Calculated properties

Task: estimate the r2SCAN+rVV10 result for MoMn3As3 (space group P-1).
Answer: E_f -0.37 eV atom⁻¹

Task: estimate the DFT-r2SCAN result for Rb2K2TiSiF12 (space group R-3m).
Answer: modulus of elasticity in shear 8 GPa and Young's modulus E 22 GPa

Task: estimate the DFT-r2SCAN result for Sr3InRuO6 (strontium indium ruthenium oxide) (space group R-3c).
Answer: ρ_calc 6.18 g/cm³, E_hull (compound itself excluded from the hull) 31 meV per atom and cohesive energy 5.18 eV atom⁻¹

Q: What does r2SCAN+rVV10 give for Be2CON2 (space group Pmc2_1)?
A: The E_f is -1.42 eV atom⁻¹.

Task: estimate the r2SCAN+U result for NaSr5Ni5O15 (space group C2).
Answer: largest atomic magnetic moment 1.94 Bohr magnetons, magnetization 0.00 T and energy advantage of parallel spin alignment over the best alternative arrangement -3 meV per magnetic atom

Q: What does r2SCAN+rVV10 give for intermetallic FeBi (space group P-1)?
A: The ρ_calc is 9.23 g/cm³, the E_hull (compound itself excluded from the hull) is 68 meV per atom, the cohesive energy is 3.67 eV atom⁻¹ and the electronic density of states at the Fermi level N(EF) is 0.47 per eV per atom.

Q: What does r2SCAN+rVV10 give for PmP2O6Br (space group P43212)?
A: The ρ_calc is 3.61 g/cm³ and the E_hull (compound itself excluded from the hull) is 24 meV per atom.

Task: estimate the DFT-r2SCAN result for LiSnPS (space group Pca2_1).
Answer: bulk modulus B0 38 GPa

Q: What does DFT-r2SCAN give for CaLaTiNbO6 (space group Cc)?
A: The modulus of elasticity in shear is 72 GPa and the Young's modulus E is 190 GPa.

Task: estimate the DFT-r2SCAN result for the cobalt monogermanide (011) surface (space group P2_1/c).
Answer: work function φ 4.82 eV

Task: estimate the DFT-r2SCAN result for YZrIrO6 (yttrium zirconium iridium oxide) (space group P2_1/c).
Answer: largest atomic magnetic moment 0.76 Bohr magnetons, magnetization 0.00 T and energy advantage of parallel spin alignment over the best alternative arrangement -55.9 meV per magnetic atom

Q: What does r2SCAN+rVV10 give for Ni3Bi2S2 (space group Pmmn)?
A: The volume is 17.9 Å3/atom.
When Ni3Bi2S2 (C2/m) is measured, the volume is 18.28 Å³/atom (diffraction).